- SnSe2 [Fdd2]: r2SCAN V/N 36 A^3/atom [expt.: SnSe2 (P-3m1): volume 25.73 Å³/atom (diffraction)]
- Ag3Te2 [P-421m, no. 113]: r2SCAN+rVV10 V/N 25 A^3/atom
- Ho5CuS4 [I4/m, no. 87]: r2SCAN V/N 21 A^3/atom
- Zr3AlN [Cmcm, no. 63]: r2SCAN V/N 18 A^3/atom